crystal & symmetry & method & calculated VBM–CBM gap [eV] & measured \\
\hline
Sc(SO4)Cl & P4/nmm & r²SCAN+rVV10 & 4.55 & - \\
Ni$_4$YAs$_2$ & P4$_2$/mnm, tetragonal & r²SCAN+rVV10 & 0.00 & - \\
CaSnB$_2$O$_6$ & R-3, rhombohedral & HSE06 & 5.88 & - \\
Ce2GeSi3 & P-6m2 & PBE & 0.00 & - \\
ReRbO$_4$ & I4$_1$/a, tetragonal & HSE06 & 5.82 & - \\
CuSCN & P63mc & r²SCAN+rVV10 & 2.07 & band gap = 3.6 eV \\
CuCsO$_2$ & Cmcm, orthorhombic & HSE06 & 3.02 & - \\
Be10P2Se7 & I-4m2 & HSE06 & 2.12 & - \\
LaRhBi & F-43m & PBE & 0.00 & - \\
K$_3$BAs$_2$ & C2/c, monoclinic & HSE06 & 2.11 & - \\
Tl$_2$SrP$_2$ & R-3m, rhombohedral & r2SCAN & 0.00 & - \\
VBe$_2$N$_3$ & Cmc2$_1$, orthorhombic & evGW0 & 3.27 & - \\